Simulation summary

r2SCAN meta-GGA gives orthorhombic Na4AuSn in Fmmm an unscreened plasma frequency of 3.31 eV, an RMS Fermi velocity of 5.31 ×10⁵ m/s, a figure of merit ρ_0λ of 26.2 ×10⁻¹⁶ Ω m², a smallest intraband plasma frequency of 2.40 eV, a largest principal plasma frequency of 4.39 eV and a ρ × λ (best axis) of 16.3 ×10⁻¹⁶ Ω m². In the lab, In (I4/mmm) shows a plasma energy of 10.9 eV (unrestricted Drude plus two-Lorentz fit). r2SCAN meta-GGA gives cubic In in Fm-3m an unscreened plasma frequency of 10.65 eV, an RMS Fermi velocity of 15.7 ×10⁵ m/s and a figure of merit ρ_0λ of 7.17 ×10⁻¹⁶ Ω m². r2SCAN meta-GGA predicts that Ba7PtAg4 in Cm has an unscreened plasma frequency of 1.88 eV, an RMS Fermi velocity of 2.92 ×10⁵ m/s, a figure of merit ρ_0λ of 43.4 ×10⁻¹⁶ Ω m², a smallest intraband plasma frequency of 1.68 eV, a largest principal plasma frequency of 2.17 eV and a ρ × λ (best axis) of 33.1 ×10⁻¹⁶ Ω m². r2SCAN meta-GGA gives Ca3Ga2Ge2 in C2/m an unscreened plasma frequency of 3.13 eV, an RMS Fermi velocity of 5.59 ×10⁵ m/s, a figure of merit ρ_0λ of 28.9 ×10⁻¹⁶ Ω m², a smallest intraband plasma frequency of 2.11 eV, a largest principal plasma frequency of 4.11 eV and a ρ × λ (best axis) of 18.0 ×10⁻¹⁶ Ω m². r2SCAN meta-GGA predicts that tetragonal Ti4AlGe6Si in I-4m2 has an unscreened plasma frequency of 2.30 eV, an RMS Fermi velocity of 3.75 ×10⁵ m/s, a figure of merit ρ_0λ of 36.5 ×10⁻¹⁶ Ω m², a smallest intraband plasma frequency of 1.35 eV, a largest principal plasma frequency of 2.66 eV and a ρ × λ (best axis) of 27.5 ×10⁻¹⁶ Ω m². r2SCAN meta-GGA predicts that cubic TbAu2In in Fm-3m has an unscreened plasma frequency of 6.43 eV, an RMS Fermi velocity of 9.41 ×10⁵ m/s and a figure of merit ρ_0λ of 11.8 ×10⁻¹⁶ Ω m². r2SCAN meta-GGA gives Ca4PtCu in C2/c an unscreened plasma frequency of 2.97 eV, an RMS Fermi velocity of 4.32 ×10⁵ m/s, a figure of merit ρ_0λ of 25.7 ×10⁻¹⁶ Ω m², a smallest intraband plasma frequency of 2.50 eV, a largest principal plasma frequency of 3.57 eV and a ρ × λ (best axis) of 18.8 ×10⁻¹⁶ Ω m². r2SCAN meta-GGA gives orthorhombic Fe4CoIr5 in Pmmm an unscreened plasma frequency of 4.09 eV, an RMS Fermi velocity of 4.25 ×10⁵ m/s, a figure of merit ρ_0λ of 13.7 ×10⁻¹⁶ Ω m², a smallest intraband plasma frequency of 3.28 eV, a largest principal plasma frequency of 4.60 eV and a ρ × λ (best axis) of 12.0 ×10⁻¹⁶ Ω m². r2SCAN meta-GGA gives orthorhombic Eu5V3O7S6 in Pmmn an unscreened plasma frequency of 0.51 eV, an RMS Fermi velocity of 0.39 ×10⁵ m/s, a figure of merit ρ_0λ of 101 ×10⁻¹⁶ Ω m², a smallest intraband plasma frequency of 0.28 eV, a largest principal plasma frequency of 0.78 eV and a ρ × λ (best axis) of 53.5 ×10⁻¹⁶ Ω m². r2SCAN meta-GGA gives tetragonal Zr2RhAu in P4/mmm an unscreened plasma frequency of 4.51 eV, an RMS Fermi velocity of 4.36 ×10⁵ m/s, a figure of merit ρ_0λ of 11.3 ×10⁻¹⁶ Ω m², a smallest intraband plasma frequency of 2.48 eV, a largest principal plasma frequency of 5.24 eV and a ρ × λ (best axis) of 8.39 ×10⁻¹⁶ Ω m². r2SCAN meta-GGA gives Fe2IrPt2 in Immm an unscreened plasma frequency of 4.44 eV, an RMS Fermi velocity of 4.19 ×10⁵ m/s, a figure of merit ρ_0λ of 11.4 ×10⁻¹⁶ Ω m², a smallest intraband plasma frequency of 1.78 eV, a largest principal plasma frequency of 6.32 eV and a ρ × λ (best axis) of 5.87 ×10⁻¹⁶ Ω m². r2SCAN meta-GGA predicts that hexagonal Ti6GaGe in P-6m2 has an unscreened plasma frequency of 2.42 eV, an RMS Fermi velocity of 2.54 ×10⁵ m/s, a figure of merit ρ_0λ of 23.3 ×10⁻¹⁶ Ω m², a smallest intraband plasma frequency of 2.17 eV, a largest principal plasma frequency of 2.84 eV and a ρ × λ (best axis) of 16.7 ×10⁻¹⁶ Ω m². r2SCAN meta-GGA predicts that orthorhombic CuZn2Al in Pmmn has an unscreened plasma frequency of 7.30 eV, an RMS Fermi velocity of 12.3 ×10⁵ m/s, a figure of merit ρ_0λ of 11.8 ×10⁻¹⁶ Ω m², a smallest intraband plasma frequency of 5.99 eV, a largest principal plasma frequency of 9.04 eV and a ρ × λ (best axis) of 8.17 ×10⁻¹⁶ Ω m². r2SCAN meta-GGA predicts that tetragonal ScAu4Zn3 in P4/mmm has an unscreened plasma frequency of 6.72 eV, an RMS Fermi velocity of 9.33 ×10⁵ m/s, a figure of merit ρ_0λ of 10.4 ×10⁻¹⁶ Ω m², a smallest intraband plasma frequency of 6.58 eV, a largest principal plasma frequency of 7.00 eV and a ρ × λ (best axis) of 9.44 ×10⁻¹⁶ Ω m². r2SCAN meta-GGA predicts that Na2Cu2MnS4 in C2/m has an unscreened plasma frequency of 1.54 eV, an RMS Fermi velocity of 1.91 ×10⁵ m/s, a figure of merit ρ_0λ of 43.9 ×10⁻¹⁶ Ω m², a smallest intraband plasma frequency of 0.45 eV, a largest principal plasma frequency of 2.01 eV and a ρ × λ (best axis) of 28.0 ×10⁻¹⁶ Ω m². r2SCAN meta-GGA predicts that tetragonal MgAg6Au in P4/mmm has an unscreened plasma frequency of 7.47 eV, an RMS Fermi velocity of 11.8 ×10⁵ m/s, a figure of merit ρ_0λ of 10.7 ×10⁻¹⁶ Ω m², a smallest intraband plasma frequency of 7.12 eV, a largest principal plasma frequency of 7.63 eV and a ρ × λ (best axis) of 10.2 ×10⁻¹⁶ Ω m². r2SCAN meta-GGA predicts that hexagonal Ni3GaB in P6_3/mmc has an unscreened plasma frequency of 4.10 eV, an RMS Fermi velocity of 3.63 ×10⁵ m/s, a figure of merit ρ_0λ of 11.5 ×10⁻¹⁶ Ω m², a smallest intraband plasma frequency of 3.98 eV, a largest principal plasma frequency of 4.34 eV and a ρ × λ (best axis) of 10.6 ×10⁻¹⁶ Ω m². r2SCAN meta-GGA gives FeCu2Al3 in Cmmm an unscreened plasma frequency of 4.45 eV, an RMS Fermi velocity of 6.10 ×10⁵ m/s, a figure of merit ρ_0λ of 16.1 ×10⁻¹⁶ Ω m², a smallest intraband plasma frequency of 3.52 eV, a largest principal plasma frequency of 5.13 eV and a ρ × λ (best axis) of 11.9 ×10⁻¹⁶ Ω m². r2SCAN meta-GGA gives cubic Ga3Ge in Pm-3m an unscreened plasma frequency of 11.62 eV, an RMS Fermi velocity of 15.2 ×10⁵ m/s and a figure of merit ρ_0λ of 5.87 ×10⁻¹⁶ Ω m². r2SCAN meta-GGA predicts that Y5Rh19P12 in P-62m has an unscreened plasma frequency of 1.49 eV, an RMS Fermi velocity of 1.33 ×10⁵ m/s, a figure of merit ρ_0λ of 32.4 ×10⁻¹⁶ Ω m², a smallest intraband plasma frequency of 0.89 eV, a largest principal plasma frequency of 2.26 eV and a ρ × λ (best axis) of 14.3 ×10⁻¹⁶ Ω m². r2SCAN meta-GGA gives Zn3Sn in P-1 an unscreened plasma frequency of 5.32 eV, an RMS Fermi velocity of 9.21 ×10⁵ m/s, a figure of merit ρ_0λ of 17.4 ×10⁻¹⁶ Ω m², a smallest intraband plasma frequency of 3.75 eV, a largest principal plasma frequency of 6.52 eV and a ρ × λ (best axis) of 12.5 ×10⁻¹⁶ Ω m². r2SCAN meta-GGA gives orthorhombic Ti5Ir6In in Cmmm an unscreened plasma frequency of 3.85 eV, an RMS Fermi velocity of 3.88 ×10⁵ m/s, a figure of merit ρ_0λ of 13.8 ×10⁻¹⁶ Ω m², a smallest intraband plasma frequency of 2.77 eV, a largest principal plasma frequency of 5.33 eV and a ρ × λ (best axis) of 7.74 ×10⁻¹⁶ Ω m². r2SCAN meta-GGA predicts that hexagonal SrPd3Pt2 in P6/mmm has an unscreened plasma frequency of 4.74 eV, an RMS Fermi velocity of 4.44 ×10⁵ m/s, a figure of merit ρ_0λ of 10.4 ×10⁻¹⁶ Ω m², a smallest intraband plasma frequency of 3.86 eV, a largest principal plasma frequency of 6.14 eV and a ρ × λ (best axis) of 6.47 ×10⁻¹⁶ Ω m². r2SCAN meta-GGA predicts that orthorhombic Mg2Pd5Te in Pbam has an unscreened plasma frequency of 3.84 eV, an RMS Fermi velocity of 4.55 ×10⁵ m/s, a figure of merit ρ_0λ of 16.4 ×10⁻¹⁶ Ω m², a smallest intraband plasma frequency of 3.73 eV, a largest principal plasma frequency of 3.91 eV and a ρ × λ (best axis) of 15.5 ×10⁻¹⁶ Ω m². r2SCAN meta-GGA predicts that Ti2Sb in P4/nmm has an unscreened plasma frequency of 2.75 eV, an RMS Fermi velocity of 2.75 ×10⁵ m/s, a figure of merit ρ_0λ of 19.5 ×10⁻¹⁶ Ω m², a smallest intraband plasma frequency of 0.79 eV, a largest principal plasma frequency of 3.32 eV and a ρ × λ (best axis) of 13.5 ×10⁻¹⁶ Ω m². r2SCAN meta-GGA gives orthorhombic La6Si2Sb in Immm an unscreened plasma frequency of 1.62 eV, an RMS Fermi velocity of 2.09 ×10⁵ m/s, a figure of merit ρ_0λ of 42.1 ×10⁻¹⁶ Ω m², a smallest intraband plasma frequency of 1.53 eV, a largest principal plasma frequency of 1.71 eV and a ρ × λ (best axis) of 37.9 ×10⁻¹⁶ Ω m². r2SCAN meta-GGA gives tetragonal Sc5RhIn4 in P4/mmm an unscreened plasma frequency of 3.63 eV, an RMS Fermi velocity of 4.40 ×10⁵ m/s, a figure of merit ρ_0λ of 18.4 ×10⁻¹⁶ Ω m², a smallest intraband plasma frequency of 3.08 eV, a largest principal plasma frequency of 3.87 eV and a ρ × λ (best axis) of 16.5 ×10⁻¹⁶ Ω m². r2SCAN meta-GGA gives Cs2Al2GeSi in P4mm an unscreened plasma frequency of 2.05 eV, an RMS Fermi velocity of 5.39 ×10⁵ m/s, a figure of merit ρ_0λ of 69.9 ×10⁻¹⁶ Ω m², a smallest intraband plasma frequency of 0.26 eV, a largest principal plasma frequency of 2.50 eV and a ρ × λ (best axis) of 47.0 ×10⁻¹⁶ Ω m². r2SCAN meta-GGA gives LaRh3 in R-3m an unscreened plasma frequency of 3.64 eV, an RMS Fermi velocity of 3.05 ×10⁵ m/s, a figure of merit ρ_0λ of 12.2 ×10⁻¹⁶ Ω m², a smallest intraband plasma frequency of 3.17 eV, a largest principal plasma frequency of 3.85 eV and a ρ × λ (best axis) of 11.4 ×10⁻¹⁶ Ω m². r2SCAN meta-GGA gives orthorhombic TiMo2Ga in Ama2 an unscreened plasma frequency of 3.03 eV, an RMS Fermi velocity of 2.37 ×10⁵ m/s, a figure of merit ρ_0λ of 13.9 ×10⁻¹⁶ Ω m², a smallest intraband plasma frequency of 2.80 eV, a largest principal plasma frequency of 3.36 eV and a ρ × λ (best axis) of 11.2 ×10⁻¹⁶ Ω m². r2SCAN meta-GGA gives hexagonal NbMoGaC in P6_3mc an unscreened plasma frequency of 4.56 eV, an RMS Fermi velocity of 4.49 ×10⁵ m/s, a figure of merit ρ_0λ of 11.8 ×10⁻¹⁶ Ω m², a smallest intraband plasma frequency of 2.93 eV, a largest principal plasma frequency of 5.19 eV and a ρ × λ (best axis) of 9.34 ×10⁻¹⁶ Ω m². r²SCAN+rVV10 predicts that rhombohedral Cs4IrH6 in R-3c has an unscreened plasma frequency of 2.05 eV, an RMS Fermi velocity of 4.84 ×10⁵ m/s, a figure of merit ρ_0λ of 57.7 ×10⁻¹⁶ Ω m², a smallest intraband plasma frequency of 2.02 eV, a largest principal plasma frequency of 2.10 eV and a ρ × λ (best axis) of 56.2 ×10⁻¹⁶ Ω m².